DFT results

With r²SCAN+rVV10, we obtain for MnGeSe4 (P2/m) a unit-cell parameter a of 6.256 angstrom, a cell parameter along the b axis of 3.544 angstrom, a unit-cell edge length c of 6.349 angstrom, a calculated density of 5.537 g/cm³, a mean NN distance of 2.491 angstrom and an angle between the a and c axes of the conventional cell of 109.1 degrees.
With r²SCAN+rVV10, we obtain for HPbSeBr (#12) a unit-cell parameter a of 11.54 angstrom, a cell parameter along the b axis of 4.338 angstrom and a unit-cell edge length c of 9.093 angstrom.
With DFT-PBEsol, we obtain for U2Ni2Sn (P4/mbm) a unit-cell parameter a of 6.665 angstrom and a unit-cell edge length c of 4.031 angstrom. In the lab, it shows a = 7.263 Å (X-ray diffraction).
With DFT (r2SCAN), we obtain for a gallium atom occupying a titanium lattice site (site 2 of 2) in La₄Ti₃O₁₂ (#148) (1 out of 6) a unit-cell parameter a of 5.572 angstrom, a unit-cell edge length c of 26.08 angstrom, an average distance from the dopant site to its 6 nearest neighbors of 1.994 angstrom and a per-atom volume change ΔV/V_0 of -0.142 %.
Calculations on Na2LaYSe4 (P2/m) with DFT (r2SCAN) yield a unit-cell parameter a of 7.348 angstrom, a cell parameter along the b axis of 4.250 angstrom and a unit-cell edge length c of 7.370 angstrom.
With DFT (r2SCAN), we obtain for Si3Ge2Sn (I-4m2) a unit-cell parameter a of 4.019 angstrom and a unit-cell edge length c of 17.17 angstrom.
Calculations on Ca₂Zn₄InGa₃ (#21) with DFT (r2SCAN) yield a unit-cell parameter a of 5.957 angstrom, a cell parameter along the b axis of 5.967 angstrom and a unit-cell edge length c of 11.06 angstrom.
With DFT (r2SCAN), we obtain for a hafnium atom occupying a tantalum lattice site in TaCo₅ (#65) (1 out of 6) a unit-cell parameter a of 3.568 angstrom, a cell parameter along the b axis of 11.02 angstrom, a unit-cell edge length c of 3.584 angstrom, an average distance from the dopant site to its 12 nearest neighbors of 2.628 angstrom and a per-atom volume change ΔV/V_0 of 0.764 %.
With r²SCAN+D3(BJ), we obtain for TiTe2 (P63mc) a unit-cell parameter a of 3.762 angstrom and a unit-cell edge length c of 13.46 angstrom.
Calculations on LiBrF₄ (#82) with DFT (r2SCAN) yield a unit-cell parameter a of 6.428 angstrom and a unit-cell edge length c of 4.381 angstrom.
Calculations on an arsenic atom occupying a tellurium lattice site in Pt₂Se₃Te (#10) (1 out of 4) with r²SCAN+rVV10 yield a unit-cell parameter a of 6.596 angstrom, a cell parameter along the b axis of 3.804 angstrom, a unit-cell edge length c of 10.22 angstrom, an average distance from the dopant site to its 3 nearest neighbors of 2.511 angstrom and a per-atom volume change ΔV/V_0 of -2.891 %.
With DFT (r2SCAN), we obtain for a cadmium atom occupying an aluminum lattice site in L21 MnCo₂Al (1 out of 8) a unit-cell parameter a of 5.710 angstrom, an average distance from the dopant site to its 8 nearest neighbors of 2.527 angstrom and a per-atom volume change ΔV/V_0 of 2.618 %.
With DFT (r2SCAN), we obtain for a tin atom occupying an antimony lattice site in Ca₃SbBr₃ (#221) (1 out of 4) a unit-cell parameter a of 6.110 angstrom, an average distance from the dopant site to its 6 nearest neighbors of 3.064 angstrom and a per-atom volume change ΔV/V_0 of 0.429 %.
With DFT-PBEsol, we obtain for a (110) surface slab of CaSc₄Pd₅ (~9 Å thick, indexed on the ordered crystal's axes) a unit-cell parameter a of 4.680 angstrom, a cell parameter along the b axis of 16.60 angstrom, a mean NN distance of 2.707 angstrom and a thickness between the outermost atoms of 7.630 angstrom.
Calculations on a lead atom occupying a bismuth lattice site in Ba₂Bi (#139) (1 out of 10) with DFT (r2SCAN) yield a unit-cell parameter a of 5.340 angstrom, a unit-cell edge length c of 19.23 angstrom, an average distance from the dopant site to its 9 nearest neighbors of 3.722 angstrom and a per-atom volume change ΔV/V_0 of 0.472 %.
With DFT (r2SCAN), we obtain for a lithium atom occupying a palladium lattice site (next to 7 In, 6 Pd and 1 Zn) in Pd₆ZnIn₅ (#12) (1 out of 12) a unit-cell parameter a of 7.952 angstrom, a cell parameter along the b axis of 13.69 angstrom, a unit-cell edge length c of 4.556 angstrom, an average distance from the dopant site to its 14 nearest neighbors of 2.990 angstrom and a per-atom volume change ΔV/V_0 of 0.296 %.